DyNiP (P63/mmc) / HSE (remark: 4f levels left out) / computed band gap: 0.00 eV
F5Rb2Sc (C2/m) / HSE / computed band gap: 9.21 eV
HgMn(SeCN)4 (I-4) / HSE / computed band gap: 3.21 eV
Be2CrF8Rb (R-3) / r2SCAN+U / computed band gap: 4.25 eV
Tl2VBr4 (Pbam) / r2SCAN+U+rVV10 / computed band gap: 1.32 eV
Ba3O6Ru (C2/m) / GW (G₀W₀@HSE06) / computed band gap: 1.46 eV
KNa3Al4Se6 (C2/m) / r2SCAN+rVV10 / computed band gap: 2.22 eV
BaCdP (C2/m) / HSE / computed band gap: 0.87 eV
Cl6Li3V (C2) / r2SCAN+U / computed band gap: 1.47 eV
C11H10ClNO3 (P21) / HSE / computed band gap: 3.68 eV
C12H12Cl3FN4O3S (P1) / HSE / computed band gap: 4.35 eV
BiMg15 (P-6m2) / r²SCAN / computed band gap: 0.00 eV
Li3Np2PuSe6 (C2/m) / r²SCAN / computed band gap: 0.47 eV
sodium hexachloroplumbate(IV) (R-3) / HSE / computed band gap: 2.91 eV
Ag3Cl2CoF6 (P-1) / HSE / computed band gap: 1.20 eV
F8MgZn3 (Cm) / HSE / computed band gap: 6.57 eV
Ca2Cu3NiSb4 (P-4m2) / r²SCAN / computed band gap: 0.00 eV
C28H22CuN8O6 (P-1) / HSE / computed band gap: 3.22 eV
AgNb14O36 (Immm) / HSE / computed band gap: 0.49 eV
KC6OF5·2H2O (C2/c) / HSE / computed band gap: 3.74 eV
Mg2NNa2O9P3 (P213) / HSE / computed band gap: 7.08 eV
O4Pt2Sr (P-1) / HSE / computed band gap: 0.00 eV
CoIn2Te4 (I-42m) / HSE / computed band gap: 1.49 eV
CKO (I4/mmm) / HSE / computed band gap: 3.61 eV
CaGe2LaPd (C2/m) / r²SCAN / computed band gap: 0.00 eV
F8Hg3Tl2 (C2/m) / HSE / computed band gap: 2.91 eV
MgRh2Si2 (I4/mmm) / r²SCAN / computed band gap: 0.00 eV
Sc2Te6Tl3Y (C2/m) / HSE / computed band gap: 0.69 eV
α-platinic oxide (P63mc) / r2SCAN+rVV10 / computed band gap: 1.67 eV; vs experiment: PtO2 (P-3m1): band gap 1.3 eV (film, optical)
C8H20Br2CoN4O4 (P21/c) / HSE / computed band gap: 4.07 eV
DyK2O8RbV2 (P-3m1) / HSE (remark: 4f levels left out) / computed band gap: 4.98 eV
Al2GaInO6 (C2/c) / HSE / computed band gap: 3.54 eV